RbNa2Mn3(P2O7)2Cl (C2/c): theory against experiment

Volume. Calculations give 13.38 Å³/atom with r2SCAN+U. Experiment gives 13.37 Å³/atom (293 K, diffraction).